DFT results

## Th3TlC2 (P63/mmc)
the RPA on the volume (on r²SCAN's orbitals) results
RPA atomic volume: 23.43 Å³ per atom

## lithium tin trichloride (R3c)
the RPA on the volume (on r²SCAN's orbitals) results
RPA atomic volume: 24.52 Å³ per atom

## calcite-type iron borate
the RPA on the volume (on r²SCAN's orbitals) results
RPA atomic volume: 9.03 Å³ per atom
experiment: volume 8.95 Å³/atom (diffraction)

## LiH3As2O7 (C2/m)
the RPA on the volume (on r²SCAN's orbitals) results
RPA atomic volume: 10.23 Å³ per atom

## LiPbCl3 (R3c)
the RPA on the volume (on r²SCAN's orbitals) results
RPA atomic volume: 23.66 Å³ per atom

## WIr2 (Pnma)
the RPA on the volume (on r²SCAN's orbitals) results
RPA atomic volume: 14.70 Å³ per atom

## NaScZrO4 (Pmc21)
the RPA on the volume (on PBEsol's orbitals) results
RPA atomic volume: 12.23 Å³ per atom

## KHCO3 (P21/c)
the RPA on the volume (on r²SCAN's orbitals) results
RPA atomic volume: 12.58 Å³ per atom
experiment: volume 12.80 Å³/atom (diffraction)